DFT results

Calculations on Na2CuCoF6 (space group P-1) with PBE0 yield a bandgap calculated with the PBE0 hybrid functional of 4.22 eV. With r2SCAN+rVV10, we obtain for TlAlI4 (space group I-4) a V/N of 41 Å3/atom. Calculations on KCu3S2 (space group C2/m) with DFT-PBE yield a calculated lowest direct bandgap of 0.51 eV. In experiments on it, the band gap is 1.46 eV (powder, UV-vis absorption). With HSEsol, we obtain for LiNbI2Br4 (space group C2) a V/N of 33 Å3/atom. Calculations on LiInGeSe4 (space group I-4) (start: r²SCAN) with G0W0@r2SCAN yield a smallest direct energy gap from single-shot GW with r²SCAN orbitals and eigenvalues of 3.32 eV and a G₀W₀/r²SCAN gap difference Eg(direct) − Eg(fundamental) of 0.00 eV. With r2SCAN+U, we obtain for MnTiO3 (space group R3c) a calculated energy band gap of 2.4 eV. Calculations on K2Cu8S7 (space group P3m1) with DFT-r2SCAN yield a magnetization M of 0.0 μB/atom. With DFT-r2SCAN, we obtain for TiVNi2Si2 (space group P21/m) a largest local moment of 1.15 Bohr magnetons, a magnetisation μ0M of 0.00 T, an abs((N_↑ − N_↓)/(N_↑ + N_↓)) at EF of 0.0 % and a lowest energy among non-FM spin configurations, referenced to FM of -27 meV per magnetic atom. Calculations on Li3AlS3 (space group C2) with a fit to the RPA's screening (on r2SCAN's bands) yield an inverse screening length μ of 1.21 Å⁻¹. With PBE force theorem, we obtain for orthorhombic MnCoSi (transition: Curie) a force-theorem Weiss temperature of 592 K, a force-theorem magnon bandwidth of 541 meV and a spin-wave stiffness constant (magnetic force theorem) of 256 meV Å². With r2SCAN+U+rVV10, we obtain for MoICl6 (space group C2/m) a crystallographic density Dx of 3.31 g/cm^3 and an energy above the lowest-energy combination of other phases of 138 meV/atom. Calculations on LiCuAl2S4 (space group Pc) with DFT-PBE yield a crystallographic density Dx of 2.70 g/cm^3, an energy above the lowest-energy combination of other phases of 6 meV/atom and an energy of cohesion of 4.08 eV atom⁻¹. With DFT-HSE06, we obtain for BaGeF6 (space group R-3) an E_f of -3.2 eV atom⁻¹. Calculations on NaNi3AlO5 (space group P21/m) with DFT-r2SCAN yield an E_f of -1.8 eV atom⁻¹. Calculations on Be2H(NH2)Br2 (space group C2) with r2SCAN+rVV10 yield a layer exfoliation energy of 13.5 meV/Å^2. With DFT-r2SCAN, we obtain for CaPtP (space group Pmc21) an E_f of -1.3 eV atom⁻¹.